Calculated properties

Gd2O3 [Ia-3]
functional: r2SCAN
G-modulus: 59 GPa
E-modulus: 155 GPa
experimental value: shear modulus 55 GPa (cubic, 293 K), Young's modulus 124 GPa (cubic)

orthorhombic NiMoSi [Pnma, No. 62], (2 1 0) face, treated as non-magnetic
functional: r2SCAN
E_surf: 2.35 J m⁻²

tetragonal TiBa2O4 [I4/mmm, No. 139]
functional: r2SCAN
atomic volume: 15.3 Å³/atom
experimental value: TiBa2O4 (P21/c): volume 17.65 Å³/atom (diffraction)

tetragonal TiCaO3, (1 1 2) face
functional: r2SCAN
E_surf: 1.19 J m⁻²